Simulation summary

Compound & Symmetry & Theory & Result & lab value \\
\hline
Mg$_{4}$Nb$_{2}$O$_{9}$ & P$\bar{3}$c1 & r2SCAN+rVV10 & energy of formation -3.05 eV/atom & formation enthalpy -4424 kJ/mol (powder, DSC heat of reaction of MgO with Nb2O5) \\
face-centered cubic nickel & - & r2SCANh & net moment 0.81 μB/atom & saturation moment per atom 0.61 μB (fcc) \\